DFT results

Crystal & Symmetry & System & Functional & Remark & Result & experiment \\
\hline
Mo1 Pd2 & I4/mmm, tetragonal & - & SevenNet-l3i5 (machine-learned potential) & - & elastic constant C44 82.05 GPa; Poisson's ratio (Hill average) 0.372; longitudinal speed of sound in a polycrystal 4.711 km/s; transverse speed of sound in a polycrystal 2.124 km/s; elastic Debye temperature 286.6 K & - \\
NbMo2 & P-3m1 & - & SevenNet-0 (machine-learned potential) & - & elastic constant C44 38.69 GPa; highest zone-centre vibration of the computed cell 154.8 cm⁻¹; Poisson's ratio (Hill average) 0.413; longitudinal speed of sound in a polycrystal 5.579 km/s; transverse speed of sound in a polycrystal 2.151 km/s; elastic Debye temperature 284.3 K & - \\
CuAu-type CuInS$_{2}$ & - & - & PBEsol & - & elastic constant C44 35.73 GPa; Poisson's ratio (Hill average) 0.345; longitudinal speed of sound in a polycrystal 4.805 km/s; transverse speed of sound in a polycrystal 2.338 km/s; elastic Debye temperature 284.6 K & CuInS2 (chalcopyrite, I-42d): Debye temperature = 264 K \\
OsMnSn4 & I422 & - & SevenNet-0 (machine-learned potential) & - & elastic constant C44 3.63 GPa; highest zone-centre vibration of the computed cell 140.1 cm⁻¹; Poisson's ratio (Hill average) 0.440; longitudinal speed of sound in a polycrystal 2.977 km/s; transverse speed of sound in a polycrystal 0.978 km/s; elastic Debye temperature 121.2 K & - \\
Au1 Fe1 Y2 & P4/mmm, tetragonal & - & PET-OMat-S (machine-learned potential) & - & elastic constant C44 24.80 GPa; highest zone-centre vibration of the computed cell 182.4 cm⁻¹; Poisson's ratio (Hill average) 0.322; longitudinal speed of sound in a polycrystal 3.457 km/s; transverse speed of sound in a polycrystal 1.773 km/s; elastic Debye temperature 214.5 K & - \\
ErIrGe3 & I4mm & - & MACE-MPA-0 (machine-learned potential) & - & elastic constant C44 22.75 GPa; highest zone-centre vibration of the computed cell 259.4 cm⁻¹; Poisson's ratio (Hill average) 0.385; longitudinal speed of sound in a polycrystal 3.896 km/s; transverse speed of sound in a polycrystal 1.686 km/s; elastic Debye temperature 211.6 K & - \\
Pd2Pt2NiCu3 & P4/mmm & 2 + 2 superlattice & PBEsol & - & elastic constant C44 111.9 GPa; Poisson's ratio (Hill average) 0.351; longitudinal speed of sound in a polycrystal 4.735 km/s; transverse speed of sound in a polycrystal 2.269 km/s; elastic Debye temperature 322.8 K & - \\
Ba2HgSn & P4/mmm & - & PET-MAD-S 1.6 (machine-learned potential) & - & elastic constant C44 27.45 GPa; highest zone-centre vibration of the computed cell 121.8 cm⁻¹; Poisson's ratio (Hill average) 0.188; longitudinal speed of sound in a polycrystal 3.215 km/s; transverse speed of sound in a polycrystal 1.992 km/s; elastic Debye temperature 196.3 K & - \\
C1 Mo1 N1 Ti1 & P$\bar{3}$m1, trigonal & - & PET-OMat-S (machine-learned potential) & - & elastic constant C44 133.1 GPa; highest zone-centre vibration of the computed cell 701.0 cm⁻¹; Poisson's ratio (Hill average) 0.269; longitudinal speed of sound in a polycrystal 8.296 km/s; transverse speed of sound in a polycrystal 4.667 km/s; elastic Debye temperature 712.8 K & - \\
Ag1 Cd1 P2 Sc1 & P3m1, trigonal & - & PET-OMat-S (machine-learned potential) & - & elastic constant C44 41.46 GPa; highest zone-centre vibration of the computed cell 262.2 cm⁻¹; Poisson's ratio (Hill average) 0.288; longitudinal speed of sound in a polycrystal 4.928 km/s; transverse speed of sound in a polycrystal 2.688 km/s; elastic Debye temperature 331.0 K & - \\
ordered Pd$_{2}$AgZn$_{0.5}$Hg$_{0.5}$ & P4/mmm, tetragonal & (1+1) SL & MACE-MPA-0 (machine-learned potential) & - & elastic constant C44 65.52 GPa; Poisson's ratio (Hill average) 0.370; longitudinal speed of sound in a polycrystal 3.753 km/s; transverse speed of sound in a polycrystal 1.705 km/s; elastic Debye temperature 224.6 K & - \\
anatase (TiO$_{2}$) & - & - & PBEsol & - & elastic constant C44 46.07 GPa; Poisson's ratio (Hill average) 0.363; longitudinal speed of sound in a polycrystal 8.280 km/s; transverse speed of sound in a polycrystal 3.842 km/s; elastic Debye temperature 573.3 K & TiO2 (phase not stated): Poisson's ratio = 0.268 (single crystal), Debye temperature = 760 K (limit as T approaches 0 K); TiO2 (rutile, P42/mnm): longitudinal speed of sound = 9.27 km/s (polycrystal), transverse speed of sound = 5.137 km/s (single crystal, 298 K, Hill average from single-crystal constants, ultrasonic pulse) \\
Hf2Zr3Rh & R-3m & - & SevenNet-0 (machine-learned potential) & - & elastic constant C44 15.78 GPa; highest zone-centre vibration of the computed cell 210.6 cm⁻¹; Poisson's ratio (Hill average) 0.433; longitudinal speed of sound in a polycrystal 3.675 km/s; transverse speed of sound in a polycrystal 1.259 km/s; elastic Debye temperature 153.3 K & - \\
C1 Y5 & R$\bar{3}$m, rhombohedral & - & SevenNet-0 (machine-learned potential) & - & elastic constant C44 9.60 GPa; highest zone-centre vibration of the computed cell 357.1 cm⁻¹; Poisson's ratio (Hill average) 0.380; longitudinal speed of sound in a polycrystal 3.759 km/s; transverse speed of sound in a polycrystal 1.654 km/s; elastic Debye temperature 183.5 K & - \\
Ag1 Ga1 S1 Se1 & P$\bar{4}$m2, tetragonal & (2+2) SL & PBEsol & - & elastic constant C44 26.12 GPa; Poisson's ratio (Hill average) 0.362; longitudinal speed of sound in a polycrystal 4.168 km/s; transverse speed of sound in a polycrystal 1.938 km/s; elastic Debye temperature 229.9 K & - \\
Cu3 Mg2 Pt1 & R$\bar{3}$m, rhombohedral & - & EAM (force field) & doubtful: it relaxed to a cell whose proportions differ from the given one's by over 8% & elastic constant C44 35.14 GPa; highest zone-centre vibration of the computed cell 291.6 cm⁻¹; Poisson's ratio (Hill average) 0.344; longitudinal speed of sound in a polycrystal 4.397 km/s; transverse speed of sound in a polycrystal 2.146 km/s; elastic Debye temperature 288.0 K & - \\
Al1 Ga1 V1 Zn1 & I$\bar{4}$m2, tetragonal & (1+1) SL & PET-OMAD-S (machine-learned potential) & - & elastic constant C44 84.29 GPa; highest zone-centre vibration of the computed cell 358.8 cm⁻¹; Poisson's ratio (Hill average) 0.241; longitudinal speed of sound in a polycrystal 6.050 km/s; transverse speed of sound in a polycrystal 3.535 km/s; elastic Debye temperature 485.0 K & - \\
Al4 Co1 Fe1 & P4/mmm, tetragonal & - & PET-OMat-S (machine-learned potential) & - & elastic constant C44 138.7 GPa; highest zone-centre vibration of the computed cell 440.8 cm⁻¹; Poisson's ratio (Hill average) 0.283 & - \\
Ag4 Al2 Mn1 Zn1 & P4/mmm, tetragonal & - & PET-OMat-S (machine-learned potential) & - & elastic constant C44 50.95 GPa; highest zone-centre vibration of the computed cell 225.1 cm⁻¹; Poisson's ratio (Hill average) 0.370; longitudinal speed of sound in a polycrystal 4.070 km/s; transverse speed of sound in a polycrystal 1.850 km/s; elastic Debye temperature 244.8 K & - \\
Ge1 S2 & I$\bar{4}$2d, tetragonal & - & PBEsol & - & elastic constant C44 25.64 GPa; Poisson's ratio (Hill average) 0.231; longitudinal speed of sound in a polycrystal 3.542 km/s; transverse speed of sound in a polycrystal 2.096 km/s; elastic Debye temperature 241.8 K & Ge1 S2 (amorphous): Debye temperature = 170 K (low-temperature limit) \\
Bi1 Cu1 In2 Pd1 & P3m1, trigonal & - & MACE-MPA-0 (machine-learned potential) & - & elastic constant C44 12.93 GPa; highest zone-centre vibration of the computed cell 139.6 cm⁻¹; Poisson's ratio (Hill average) 0.405; longitudinal speed of sound in a polycrystal 2.984 km/s; transverse speed of sound in a polycrystal 1.190 km/s; elastic Debye temperature 143.2 K & - \\
rutile SnO$_{2}$ & P4$_{2}$/mnm, tetragonal & - & rigid-ion Morse (force field) & - & elastic constant C44 125.5 GPa; Poisson's ratio (Hill average) 0.269; longitudinal speed of sound in a polycrystal 7.277 km/s; transverse speed of sound in a polycrystal 4.091 km/s; elastic Debye temperature 592.5 K & C44 = 103.7 GPa (single crystal), Poisson's ratio = 0.294 (rutile, 298 K, Hill average from single-crystal constants, ultrasonic pulse), longitudinal speed of sound = 6.95 km/s (cassiterite, mean value for mineral), transverse speed of sound = 3.81 km/s, Debye temperature = 554.8 K (rutile, 298 K, from elastic constants, Hill average of measured single-crystal constants) \\
Ag2 Fe1 Ni1 Zn4 & P4/mmm, tetragonal & - & PET-OMat-S (machine-learned potential) & - & elastic constant C44 61.05 GPa; highest zone-centre vibration of the computed cell 207.4 cm⁻¹; Poisson's ratio (Hill average) 0.330; longitudinal speed of sound in a polycrystal 4.235 km/s; transverse speed of sound in a polycrystal 2.132 km/s; elastic Debye temperature 293.8 K & - \\
SrO & P63/mmc & - & rigid-ion Morse (force field) & - & elastic constant C44 38.25 GPa; Poisson's ratio (Hill average) 0.279; longitudinal speed of sound in a polycrystal 4.976 km/s; transverse speed of sound in a polycrystal 2.756 km/s; elastic Debye temperature 354.4 K & SrO (Fm-3m): Poisson's ratio = 0.235 (isotropic average of measured elastic constants), transverse speed of sound = 3.49 km/s (240 K, Hill average of single-crystal elastic constants); SrO (rock salt, Fm-3m): longitudinal speed of sound = 5.674 km/s (single crystal, 300 K, Hill average from single-crystal constants, ultrasonic pulse), Debye temperature = 438.1 K (298 K, from elastic constants, Hill average of single-crystal elastic constants, ultrasonic pulse) \\